We ran N12 on CmPt₂ (Fd3̄m) (at 12 GPa) and found that its atomic volume is 18 Å3/atom.

Experiment gives AlAgTe2 (I-42d) a volume of 29.31 Å³/atom (diffraction). We ran DFT-PBEsol on AlAgTe₂ (Pmn2₁) (remark: doubtful: it relaxed to a cell whose proportions differ from the given one's by over 8%) and found that its atomic volume is 30 Å3/atom.

We ran PET-MAD-S 1.6 (machine-learned potential) on SnIn₂ZnN₄ (Pm) and found that its atomic volume is 15 Å3/atom.

We ran DFT-r2SCAN on ZnAg₂Au₃ (Cmmm) (uniaxial strain ε = -1.5% along [100]) and found that its atomic volume is 17 Å3/atom.

When WHfCSi (R3m) is calculated with PET-OMAD-S (machine-learned potential) (remark: doubtful: it relaxed to a cell whose proportions differ from the given one's by over 8%), the atomic volume is 14 Å3/atom.

In experiments on KNbO3 (Amm2) at ambient pressure, the volume is 12.94 Å³/atom (diffraction). We ran DFT-HSE06 on KNbO3 (Amm2) (at 7.5 GPa) and found that its atomic volume is 12 Å3/atom.

When Eu₄GeSTe₄ (I4mm) is calculated with SevenNet-0 (machine-learned potential), the atomic volume is 33 Å3/atom.

When Hg₂C (Fm3̄m) is calculated with PET-MAD-S 1.6 (machine-learned potential), the atomic volume is 18 Å3/atom.

We ran DFT-HSE06 on Ga₃Co₄Cr (P4/mmm) (remark: doubtful) and found that its atomic volume is 13 Å3/atom.

As measured, C20H10N2 (P-1) has a volume of 10.24 Å³/atom (100 K, diffraction). We ran r2SCAN+D3(BJ) on C20H10N2 (P-1) and found that its atomic volume is 10 Å3/atom.

When Al₃PtFe₂ (P4/mmm) is calculated with PET-OMat-S (machine-learned potential), the atomic volume is 13 Å3/atom.

When Cs2N3Cl (P4/mbm) is calculated with DFT-PBEsol, the atomic volume is 25 Å3/atom.

We ran BEEF-vdW on TiSn2NbTe8 (P3m1) and found that its atomic volume is 32 Å3/atom.

As measured, CTa2 (P-3m1) at ambient pressure has a volume of 13.77 Å³/atom (293 K, diffraction). When alpha-CTa₂ (P3̄m1) (at 2.5 GPa) is calculated with PET-OMat-S (machine-learned potential), the atomic volume is 14 Å3/atom.

When Pd7Pb (Fm-3m) (at 4 GPa) is calculated with DFT-PBEsol, the atomic volume is 15 Å3/atom.

As measured, C4H10N4O2 (P-1) at ambient pressure has a volume of 8.77 Å³/atom (295 K, diffraction). We ran r2SCAN+rVV10 on C₄H₁₀N₄O₂ (P1̄) (at 2 GPa) and found that its atomic volume is 7 Å3/atom.

When FeSb₂O₆ (P4₂/mnm) is calculated with PET-OMat-S (machine-learned potential), the atomic volume is 12 Å3/atom.

We ran SevenNet-0 (machine-learned potential) on AlK₂F₆ (P3̄m1) (at 10 GPa) and found that its atomic volume is 12 Å3/atom.

We ran TPSS on BiScCa₂O₆ (Fm3̄m) and found that its atomic volume is 14 Å3/atom.

We ran DFT-PBEsol on Ga₃InAsSb₃ (Amm2) and found that its atomic volume is 28 Å3/atom.

When CuAuPt₄Co₂ (P4mm) ((110) in-plane biaxial strain of -3%) is calculated with DFT-PBEsol, the atomic volume is 13 Å3/atom.

When ReU₃O₁₂ (Im3̄m) is calculated with DFT-r2SCAN, the atomic volume is 17 Å3/atom.

We ran DFT-HSE06 on AlW₅ (C2/m) and found that its atomic volume is 16 Å3/atom.

When 1T-SiTe₂ is calculated with r2SCAN+D3(BJ), the atomic volume is 28 Å3/atom.